DFT results

Calculations on CaEr2Te4 (P2/m) with HSE06 (remark: 4f levels left out) yield a calculated E$_g$ (direct) of 1.20 eV.
With HSE06, we obtain for Ba9 Nb10 O30 (P$\bar{1}$) a volume of 13.7 Å³/atom.
Calculations on Cr1 V2 W1 (Fm$\bar{3}$m) with r2SCAN yield a calculated band gap of 0.00 eV.
With HSE06 with spin-orbit coupling where it matters, at 300 K, we obtain for Cu2HgSnTeSe3 (Cm) a density of states effective mass of holes calculated with the HSE06 hybrid functional of 0.48 mₑ.
With r2SCAN, we obtain for Ca1 N2 Zr1 (R$\bar{3}$m) a volume of 13.3 Å³/atom.
Calculations on a (010)-oriented C4 Hf8 N3 surface (C2/m) with r2SCAN yield a γ$_{surf}$ of 1.87 J m⁻².
With the study of adsorption in HSE06+D4 (starting from r2SCAN's structures), we obtain for a (102)-oriented chalcopyrite ZnSnP$_2$ surface (I$\bar{4}$2d) an E$_{ads}$ of CO (HSE06+D4) of -1.10 eV.
Calculations on Na4 O4 Si1 (P$\bar{1}$) with r2SCAN yield a volume of 12.6 Å³/atom. In the lab, it shows a volume of 12.71 Å³/atom (diffraction).
Calculations on Ba1 O3 Te1 (P2$_1$/m) with r2SCAN yield an energy of the self-trapped hole level above the valence band maximum of 1.56 eV and a self-trapping energy E$_{ST}$ of a hole of 0.492 eV.
With PBEsol, we obtain for C3 Ga2 Ta5 (R$\bar{3}$m) a weighted surface energy γ̄ (Wulff shape) of 2.47 J m⁻², a Wulff area fraction of the main facet family of 45.8 %, a flatness of the equilibrium crystal shape of 1, an elongation ratio of the Wulff shape of 1.16, a Wadell sphericity of the Wulff polyhedron of 0.92 and an E$_f$ of a 5 nm nanoparticle of -0.351 eV atom⁻¹.
Calculations on Hf2Zr3N4 (C2/m) with r2SCAN+rVV10 yield a compression modulus of 230 GPa.
With r2SCAN, we obtain for a (10$\bar{1}$1)-oriented Al3 N1 Zr5 surface (P6$_3$/mcm) a γ$_{surf}$ of 1.90 J m⁻².